Compound & Space group & Case & Method & V/N [Å3/atom] & lab value \\
\hline
PtSbSe4 & C2/m, no. 12 & - & r2SCAN+rVV10 & 24.0 & - \\
AuAlTe2 & Pccm & - & r2SCAN+rVV10 & 31.0 & - \\
La2Sn1.8Zr0.2O7 & Fd-3m, no. 227 & random mixed crystal & r²SCAN & 14.1 & - \\
Ta2V0.083Ni0.917O6 & P4_2/mnm, no. 136 & random mixed crystal & r2SCAN+U & 11.3 & - \\
Zn0.875Mg0.125V2O4 & I4_1/a, no. 88 & random mixed crystal & r2SCAN+U & 10.6 & - \\
manganese orthosilicate & Pnma, no. 62 & - & r2SCAN+U & 11.6 & volume = 11.62 Å³/atom (diffraction) \\
scandium aluminum nitride ScAl3N4 & Cm, no. 8 & - & r²SCAN & 11.3 & - \\
scandium plutonium bromide ScPu2Br6 & C2/m, no. 12 & - & r2SCAN+rVV10 & 30.2 & - \\